Computed values

DFT-r2SCAN gives a neutral Ag-on-Rh antisite (site 2 of 3) in Sr2Rh4AgSn3 in P-4m2 (30-atom cell, from the pure elements) an E<sub>form</sub> of 1.19 eV.

DFT-r2SCAN gives ScInAl<sub>2</sub>N<sub>4</sub> in P3m1, No. 156 a V/N of 12.7 Å³/atom.

DFT (LDA) predicts that a (010) slab of CoAsS in Pca2<sub>1</sub>, No. 29 (5.5 Å film) (remark: doubtful: it includes the strain energy of another functional's geometry) has a γ<sub>surf</sub> of 1.53 J/m2.

DFT-PBEsol gives the neutral Ta vacancy (V<sub>Ta</sub>) (site 1 of 2) in ZrTa<sub>2</sub>C<sub>3</sub> in C2/c, No. 15 (36-atom cell, from the pure elements) an E<sub>form</sub> of 5.75 eV.

DFT (LDA) gives La<sub>2</sub>Lu<sub>4</sub>IrTe<sub>2</sub> in Amm2, No. 38 a DOS within ~0.4 eV of E<sub>F</sub> of 0.851 states/eV per atom.

DFT (LDA) gives a neutral native O interstitial (O<sub>i</sub>) in IrGaO<sub>4</sub> in I4<sub>1</sub>md, No. 109 (24-atom cell) a DOS within ~0.4 eV of E<sub>F</sub> of 0.441 states/eV per atom.

PBEsol+SOC gives Nb substituting for Hf in RaSrHfSnO6 in F-43m (1 in 4) a net magnetic moment of the simulation cell (spin only) of 0.994 μ_B, a largest on-site spin moment of 0.692 μ_B and a largest absolute orbital contribution to an atom's magnetic moment of 0.332 μ_B.

DFT-PBEsol gives a (0001) thin film of Mg<sub>3</sub>YCu<sub>3</sub> (about 9 Å thick (on the ordered crystal's own axes), with Zn for the outermost Mg) an average nearest-neighbor distance of 2.570 Å, a z<sub>max</sub> − z<sub>min</sub> of the atomic positions of 6.216 Å and a nearest-neighbor distance between a substituted site and the rest of the film of 2.473 Å.

DFT-r2SCAN gives a neutral O vacancy (next to 2 Mg and 2 Zn) in Mg2CdZn2O5 in C2 (30-atom cell) a mean outward NN displacement Δr around the defect of -0.079 Å and a displacement d<sub>max</sub> of the most displaced host atom of 0.235 Å.

TM predicts that a sheet of Ta2W2O11 in R-3m (2 layers) has an E<sub>vac</sub> − E<sub>CBM</sub> of 5.83 eV.

DFT-HSE06 gives Hf at the Ti position (Hf<sub>Ti</sub>) in TiSi<sub>3</sub>C<sub>4</sub> in Amm2, No. 38 (1 in 6) (remark: doubtful: the cell isn't fully relaxed) a calculated widest gap in the density of states around E<sub>F</sub> of 2.296 eV and a calculated gap between the highest occupied and lowest unoccupied levels of 2.296 eV.

DFT-HSE06 predicts that a (001) thin film of ScAs (about 14 Å thick, with Lu for the outermost Sc) has a calculated electronic band gap of 0.00 eV.

revTPSS gives Na<sub>3</sub>Ba<sub>3</sub>SbBi<sub>2</sub> in P31m, No. 157 a calculated widest gap in the density of states around E<sub>F</sub> of 0.663 eV and a calculated gap between the highest occupied and lowest unoccupied levels of 0.663 eV.

DFT-r2SCAN gives a (100) slab of YAu<sub>2</sub>Al<sub>2</sub> in I4/mmm, No. 139 (8.2 Å film) an average nearest-neighbor distance of 2.634 Å, a slab thickness d between the centres of the outermost atoms of 6.297 Å and a minimum interatomic distance of 2.513 Å.

DFT-PBEsol predicts that a (110) slab of ScHfIrPd in F-43m, No. 216 (11.5 Å film) has a calculated electronic band gap of 0.00 eV.

DFT-PBEsol gives Ga at the Zn position (Ga<sub>Zn</sub>) in RbZn<sub>2</sub>BO<sub>3</sub>Br<sub>2</sub> in R32, No. 155 (1 in 8) (remark: doubtful: the result may have an error that comes from the set-up or the analysis) a largest on-site spin moment of 0.187 μ_B.

MACE-MPA-0 (machine-learned potential) predicts that a neutral Sr vacancy in Sr3IrN3 in P63/m (28-atom cell, from the pure elements) has an E<sub>form</sub> of 1.93 eV.

HSE12s predicts that a neutral Ni interstitial in Pt2Ni2Cu2Al9 in P3m1 (45-atom cell) has a DOS within ~0.4 eV of E<sub>F</sub> of 0.171 states/eV per atom.

DD-PBE0 predicts that Ni at the Mg position (Ni<sub>Mg</sub>) in pyrite-type MgO<sub>2</sub> (1 in 16) has a calculated widest gap in the density of states around E<sub>F</sub> of 7.850 eV, a calculated gap between the highest occupied and lowest unoccupied levels of 7.850 eV, a net magnetic moment of the simulation cell (spin only) of 2 μ_B and a largest on-site spin moment of 1.771 μ_B. Experimentally, MgO2 (Pa-3) has an optical gap of 4.41 eV (nanostructure, UV-Vis absorption).

DFT-r2SCAN predicts that In at the Pd position (In<sub>Pd</sub>) in Ba<sub>3</sub>Sr<sub>2</sub>Pd in Immm, No. 71 (25% In) has a DOS within ~0.4 eV of E<sub>F</sub> of 1.130 states/eV per atom.

r2SCAN+D3(BJ) gives the neutral In vacancy (V<sub>In</sub>) (next to 4 P) in In<sub>3</sub>GaP<sub>2</sub>Sb<sub>2</sub> in R3m, No. 160 (32-atom cell) a DOS within ~0.4 eV of E<sub>F</sub> of 0.258 states/eV per atom.

HSEsol gives the (100) surface of AmOCl in P4/nmm (3.9 Å film) an ionisation energy of 6.17 eV.

DFT-PBEsol predicts that Ag<sub>3</sub>Br<sub>2</sub>Cl<sub>3</sub> in Cm, No. 8 has a heat of formation of -0.42 eV atom⁻¹.

HISS predicts that Ba substituting for Sr in β-SrSi2 in I41/amd (1 in 10) has a DOS within ~0.4 eV of E<sub>F</sub> of 0.237 states/eV per atom.

MACE-MPA-0 (machine-learned potential) predicts that LaAgSb2 in P4/nmm has a heat of formation of -0.76 eV atom⁻¹.

DFT (LDA) gives a (110) slab of pyrite-type GeN<sub>2</sub> in Pa-3, No. 205 (5.0 Å film) (remark: doubtful: it includes the strain energy of another functional's geometry) a γ<sub>surf</sub> of 2.65 J/m2.

DFT (LDA) predicts that TaCrAlC in P-6m2, No. 187 has a magnetic moment per atom of 0.06 μ_B/atom.

DFT-r2SCAN gives Nb at the Ti position (Nb<sub>Ti</sub>) (12-fold site) in Ti<sub>6</sub>Ga<sub>2</sub>C in P4/mmm, No. 123 (1 in 24) a DOS within ~0.4 eV of E<sub>F</sub> of 0.922 states/eV per atom.

DFT-r2SCAN predicts that Mg substituting for Zn (next to 8 Ca) in Ca6AuZn5 in C2/m (1 in 15) has an energy of substitution of 0.42 eV.

DFT-r2SCAN gives CsTiSe<sub>2</sub> in C2/c, No. 15 a Debye temperature Θ<sub>D</sub> from the average sound velocity of 135.2 K.

DFT-r2SCAN predicts that a neutral N interstitial in Au5Cu3Sn8 in P3m1 (48-atom cell) has a DOS within ~0.4 eV of E<sub>F</sub> of 0.340 states/eV per atom.

DFT-PBEsol predicts that the (100) surface of Ca2Mg5Y in I4/mmm (10.7 Å film) has a WF of 3.39 eV.